Calculated properties

Within optB86b-vdW, BiSb3SeTe5 in Pm (remark: doubtful: the gap is so narrow that the bands may be crossed or inverted) is found to have a theoretical bandgap energy of 0.09 eV.
Within DFT (PBEsol), Nb2MoNi in P4/mmm is found to have a volume per atom of 15.2 Å3/atom.
Within hybrid DFT (HSE06), BaAsF in Cmcm (-2% biaxial strain in the (001) plane) is found to have an energy relative to the unstrained structure of 6.254 meV per atom and a mean biaxial stress (tension positive) of -2.214 GPa.
In2Ga3P4Sb in R3m (+1.6% biaxial strain in the (0001) plane, other dimensions held) was studied in DFT (PBEsol), where its min. optical phonon freq. at Γ (imag. as negative) equals 37.83 1/cm.
Sn2TaSe4Te2 in C2/m was studied in DFT (PBEsol), where its volume per atom equals 26.7 Å3/atom.
barium carbonate (BaCO3) in R3m (-0.5% biaxial strain in the (0001) plane) was studied in OFR2, where its volume per atom equals 14.5 Å3/atom. When unstrained BaCO3 (Pnma) is measured, the volume is 15.19 Å³/atom (diffraction).
Within DFT (PBEsol), LiCa2BiO in P4/mmm is found to have an elastic constant C33 of 89.05 GPa, an elastic constant C44 of 53.33 GPa, a νH of 0.184, a longitudinal wave velocity of the polycrystalline aggregate of 4.764 km s⁻¹, a vt (polycrystal) of 2.964 km s⁻¹ and a Debye temperature derived from elastic moduli of 358.4 K.
Within PBEsol+SOC, PtNi3 in R-3m is found to have a magnetic moment of 0.56 μB per atom. Measurements on Ni0.75Pt0.25 (alloy) find a saturation moment per atom of 0.44 μB.
Within revPBE0, MgCu2GeSe4 in I-42m is found to have a theoretical bandgap energy of 1.92 eV.
BaRu2GeP in I4mm was studied in hybrid DFT (HSE06), where its bulk modulus B0 equals 76 GPa.
Within hybrid DFT (HSE06), NbVNi2 in Imma is found to have a heat of formation of -0.09 eV/atom.
Within PET-MAD-S 1.6 (machine-learned potential), FeRu3Ga12 in Amm2 (+3.6% biaxial strain in the (001) plane) is found to have a min. optical phonon freq. at Γ (imag. as negative) of 60.55 1/cm.
CaMg5P4 in P-3m1 was studied in DFT (r2SCAN), where its min. optical phonon freq. at Γ (imag. as negative) equals 88.43 1/cm, its lattice thermal conductivity (κxx + κyy + κzz)/3 at 300 K equals 3.155 W/m·K, its 300 K lattice thermal conductivity (LTC) transverse to the c axis equals 3.256 W/m·K, its κL,c(300 K) equals 2.955 W/m·K and its average lattice thermal conductivity of the isotopically pure crystal at 300 K equals 3.196 W/m·K.
sodium bisulfide (NaHS) in P21/m (on the lattice of NaHSe) was studied in DFT (PBEsol), where its min. optical phonon freq. at Γ (imag. as negative) equals 72.59 1/cm.
AuInSb2 in Pmm2 was studied in DFT (PBEsol), where its volume per atom equals 23.5 Å3/atom.
ReIr5 in Cmmm was studied in PET-OMAD-S (machine-learned potential), where its heat of formation equals -0.10 eV/atom.
Within DFT (PBEsol), Hf2ZrRu3Fe3Si3 in Imm2 is found to have a heat of formation of -0.65 eV/atom.
SrPtSb2 in Cmmm was studied in DFT (r2SCAN) (remark: doubtful), where its mean Fermi velocity ⟨vF⟩ equals 5.453 10⁵ m/s.
Within DFT (PBEsol), AlB2-type scandium diboride is found to have an electronic density of states near the Fermi level (within about 0.4 eV) of 0.292 states/eV per atom.
germylpotassium (KGeH3) in R3m was studied in DFT (PBEsol) (remark: without LO-TO splitting), where its highest optical phonon frequency at Γ equals 1592 1/cm.
Within DFT (PBEsol), Cs4Cu4TeSe3 in Cm (remark: doubtful) is found to have a directional harmonic mean hole mass ⟨1/mh*⟩⁻¹ of 0.484 m_e.
ZrNi5 in Cmmm (+1.6% uniaxial strain along [010], other dimensions held) was studied in r²SCAN+SOC, where its electronic density of states near the Fermi level (within about 0.2 eV) equals 1.022 states/eV per atom, its energy relative to the unstrained structure equals 2.424 meV per atom and its applied uniaxial stress (σ > 0 for tension) equals 3.889 GPa.
TaRuNiCu in I-4m2 was studied in DFT (r2SCAN), where its volume per atom equals 13.3 Å3/atom.
KInCl3 in R3 was studied in GW (G₀W₀@HSE06), where its theoretical direct gap Eg,dir equals 4.918 eV.